Computed values

PBEsol+D3 predicts that hexagonal zinc telluride (space group P63mc) has an average volume per atom of 27.3 Å³ per atom. Measurements on it find a volume of 27.59 Å³/atom (diffraction).
PBE gives wurtzite cadmium selenide (initial space group Cmc21) an average volume per atom of 29.6 Å³ per atom. As measured, CdSe (P63mc) has a volume of 28.05 Å³/atom (diffraction).
HSE06@PBE predicts that GeN8Si2Sn3 (space group Pm) (+1% strain applied along the [001] axis) has a calculated electronic band gap of 2.23 eV.
PBEsol predicts that BiFe (space group Cmcm) (remark: not the ground state) has a D(E) averaged from about 0.4 eV below to about 0.4 eV above E_F of 1.196 states/eV per atom and a highest spin magnetic moment among all atomic sites of 2.112 μ_B.